Simulation summary

| compound | space group | case | theory | remark | result | experimental value |
|---|---|---|---|---|---|---|
| orthorhombic HfGeO₄ | Cmmm, No. 65 | - | DFT-r2SCAN | - | volume 11.0 Å³ per atom | HfGeO4 (I41/a): volume = 10.34 Å³/atom (diffraction) |
| orthorhombic Cs₄TlAs₃ | Pmm2, No. 25 | - | SG4 | doubtful: it includes the strain energy of another functional's geometry | formation energy -0.29 eV per atom | - |
| monoclinic C₂H₁₂F₆N₂Si | C2/c, No. 15 | - | r2SCAN+rVV10 | - | volume 8.8 Å³ per atom | - |
| MnCo4Te6 | R-3 | -2% biaxial strain in the (0001) plane | DFT-PBEsol | not the ground state | lattice constant a 6.572 Å; lattice constant c 16.12 Å; density 8.726 g/cm³; mean distance to the nearest neighbour 2.537 Å; shortest distance from Te to its first shell of neighbours 2.522 Å; longest distance from Te to its first shell of neighbours 2.629 Å | - |
| orthorhombic MnBAsO | Pmc2₁, No. 26 | - | DFT-PBEsol | - | volume 13.1 Å³ per atom | - |
| C8H8Fe2N8O4S2 | P-1 | - | PET-OMat-S+D3(BJ) (machine-learned potential) | doubtful: a label or description may not fit the structure that was computed | lowest optical phonon at the zone centre (negative if imaginary) -114.2 cm⁻¹ | - |
| orthorhombic ordered PbGe₀.₈Sn₀.₂ | Imm2, No. 44 | - | SCAN+rVV10 | - | density of states within about 0.2 eV of the Fermi level 0.188 states/eV per atom | - |
| orthorhombic VMoB | Cmcm, No. 63 | - | DFT-PBEsol | - | formation energy -0.53 eV per atom | - |
| tetragonal NiIn₄ | I4₁/a, No. 88 | - | DFT-PBEsol | doubtful: this method may have relaxed the cell to another structure than the given one | volume 21.9 Å³ per atom | - |
| La4Au3Pb | Pmm2 | - | DFT-r2SCAN | - | density 9.560 g/cm³; mean distance to the nearest neighbour 3.144 Å; lattice constant a 4.239 Å; lattice constant b 4.780 Å; lattice constant c 11.61 Å; mean distance from the Pb site to its 9 nearest neighbours 3.288 Å | - |
| tetragonal Mn₂NiZn₃ | P4/mmm, No. 123 | - | MACE-MPA-0 (machine-learned potential) | - | lowest optical phonon at the zone centre (negative if imaginary) 106.0 cm⁻¹ | - |
| monoclinic Ta₄MoSe₁₀ | Cm, No. 8 | - | HSE06+D3(BJ) | doubtful: it includes the strain energy of another functional's geometry | formation energy -0.89 eV per atom | - |